First-principles data

We ran HSE06@PBE on GaBP2 in P3m1 (+2% biaxial strain in the (0001) plane) and found that its calculated energy gap is 1.22 eV. We ran PBE on Sr₂BiAsO₆ in I4/m, #87 and found that its theoretical density is 6.577 g/cm³, its mean nearest-neighbour distance is 2.069 Å, its lattice parameter a is 5.781 Å, its lattice constant c is 8.389 Å and its mean bond length between the As site and its 6 nearest neighbours is 1.882 Å. We ran PBE+D3(BJ) on HfSnSe₄ in P3̄m1, #164 and found that its volume is 25.0 Å^3/atom. When Al₂NP in P4̄m2, #115 (biaxially strained by +2.4% in the (110) plane, cell otherwise fixed) is calculated with PBE, the E(ε) − E(0) is 13.79 meV atom⁻¹ and the ⟨σ_∥⟩ (tension positive) is 5.822 GPa. When Mg2Zn2OF6 in Pmmn is calculated with SevenNet-l3i5 (machine-learned potential), the volume is 11.2 Å^3/atom. When L12 FePd₃ in Pm3̄m, #221 is calculated with revPBE, the total magnetic moment per atom is 1.07 Bohr magnetons per atom. Experimentally, FePd3 (Pm-3m) has a saturation moment per atom of 1.147 μB (experimental moment per unit cell). We ran r²SCAN on BaAl₂TiO₆ in R32, #155 and found that its volume is 10.7 Å^3/atom. We ran PBEsol on Mg₃CdZn₂Se₆ in P3m1, #156 and found that its Debye characteristic temperature from elastic data is 229.2 K. When ordered Sn₀.₅Ge₀.₂₅Si₀.₂₅ in P4̄m2, #115 (uniaxial strain ε = -1% along [110]) is calculated with PBEsol, the volume is 27.6 Å^3/atom. We ran PET-OMAD-S+D3(BJ) (machine-learned potential) on Hg2STe in P-4m2 (+0.5% uniaxial strain along [001]) and found that its E(ε) − E(0) is 0.067 meV atom⁻¹ and its applied uniaxial stress (σ > 0 for tension) is 0.152 GPa. We ran PBE on Cd₂Sc₂InGaO₈ in C2/m, #12 ((010)-plane biaxial strain: -1%) and found that its E(ε) − E(0) is 2.129 meV atom⁻¹ and its ⟨σ_∥⟩ (tension positive) is -2.356 GPa. When HfWS₄ in Cmmm, #65 (pressure: 1 GPa) is calculated with PBE, the volume is 20.5 Å^3/atom. When InS in Pnnm, #58 (relaxed from the Pnnm structure) is calculated with r²SCAN, the calculated energy gap is 1.83 eV. When InS (Pnnm) is measured, the band gap is 2.07 eV (β, orthorhombic, indirect). When CoPt in R-3m (at 4 GPa) is calculated with PBEsol, the density of states within about 0.2 eV of the Fermi energy is 0.980 states/eV per atom, the mean Fermi speed is 4.181 10⁵ m/s, the spin polarization near E_F is -64.18 %, the largest local magnetic moment (spin contribution) is 1.915 μ_B and the enthalpy relative to the P6̄m2 phase is -1.41 meV atom⁻¹. In experiments on CoPt (CuAuI type, P4/mmm) at ambient pressure, the ordered moment is 1.6 μB (for Co, ordered). When α-PbO in P4/nmm (+2.25% biaxial strain in the (001) plane, other dimensions held) is calculated with LDA, the calculated energy gap is 1.26 eV. In experiments on unstrained PbO (tetragonal, P4/nmm), the band gap is 1.9 eV (indirect). When In2Ga3N5 in R3m (+3% shear strain between [1-100] and [11-20]) is calculated with PBEsol, the E(ε) − E(0) is 3.193 meV atom⁻¹ and the shear stress is 2.578 GPa. When Y₂Fe₁₇C₃ in R3̄m, #166 is calculated with PBEsol, the ΔH_f is -0.10 eV atom⁻¹. We ran PBEsol on ordered In₀.₅Al₀.₅P in P4̄m2, #115 (uniaxial strain ε = -3% along [001]) and found that its electron effective mass is 0.26 m0. When PdAuAg6 in P4/mmm is calculated with MS2 (remark: doubtful: it includes the strain energy of another functional's geometry), the ΔH_f is -0.04 eV atom⁻¹. When VAl₂Ge in P4/mmm, #123 is calculated with LDA, the total magnetic moment per atom is 0.25 Bohr magnetons per atom. When MnNi4Co5 in P3m1 (+3% uniaxial strain along [1-100]) is calculated with PBEsol, the avg. transverse strain ε_T is -0.799 %. When bcc Fe (biaxially strained by +3% in the (001) plane, cell otherwise fixed) is calculated with LDA, the total magnetic moment per atom is 2.06 Bohr magnetons per atom. Experimentally, unstrained Fe (bcc, Im-3m) has a saturation moment per atom of 2.2 μB. When SiO₂ in P6₂22, #180 (+1.5% strain along the [11̄00] axis, no transverse cell relaxation) is calculated with PBEsol, the electron effective mass is 0.52 m0. When SiO2 (amorphous) is measured, the electron mass is 0.5 m_e (film, tunnelling effective mass, thermally grown thin oxide, Fowler-Nordheim tunnelling). We ran LDA on MgGa₂As₂ in Cmmm, #65 and found that its volume is 19.5 Å^3/atom.